DFT results

Bi2Se3 in R-3c | LDA | volume: 30.2 Å³ per atom [measured: Bi2Se3 (R-3m): volume 28.38 Å³/atom (diffraction)]
Si2S3O in C2, biaxially strained by +2% in the (010) plane | HSE12s | calculated band gap: 4.55 eV
BaAlSnH in P3m1 | PBEsol (remark: without LO-TO splitting) | highest zone-center phonon frequency: 1263 cm⁻¹
In2Bi in P63/mmc | r2SCAN | volume: 28.9 Å³ per atom
LaSeO3F in P2_1/m | HSE06+BSE (remark: doubtful) | binding energy of the lowest direct exciton: 1.604 eV | energy of the lowest bright exciton: 4.295 eV | refractive index at 589 nm with excitons: 1.779
SnMgSe2 in P6_3mc | r2SCAN+rVV10 | calculated smallest direct gap: 1.802 eV
ScV3Ru4 in P4/mmm | MACE-MPA-0 (machine-learned potential) | volume: 14.2 Å³ per atom
barium iodide (BaI2) in I4/mmm | PBEsol+D3 | calculated band gap: 3.38 eV
Ti4Zr3VGe4 in I-42m | HSE12s+SOC | density of states within about 0.4 eV of the Fermi level: 0.663 states/eV per atom
3R graphite (carbon), +3.38% shear, axes [1-100] and [11-20] | optB88-vdW | lowest optical phonon at the zone centre (negative if imaginary): 842.5 cm⁻¹
Ba2LaZrO6 in C2/m, uniaxial strain ε = -1.6% along [010] | MACE-MPA-0 (machine-learned potential) | volume: 17.2 Å³ per atom
RuGe2Al6 in P-62m | PBEsol | volume: 16.3 Å³ per atom
3R-niobium disulfide, biaxially strained by +0.5% in the (0001) plane | GFN1-xTB (tight binding) (remark: doubtful: it relaxed to a cell whose proportions differ from the given one's by over 8%) | volume: 16.1 Å³ per atom
Ni2PtCo in P4/mmm | MACE-MPA-0 (machine-learned potential) | bulk modulus: 213 GPa
CuGeAsTe in R3m | r2SCAN | density: 5.726 g/cm³ | mean distance to the nearest neighbour: 2.439 Å | lattice constant a: 4.113 Å | lattice constant c: 20.11 Å | mean distance from the Ge site to its 4 nearest neighbours: 2.574 Å
indium antimonide-I | LDA | volume: 33.7 Å³ per atom [measured: volume 34.12 Å³/atom (diffraction)]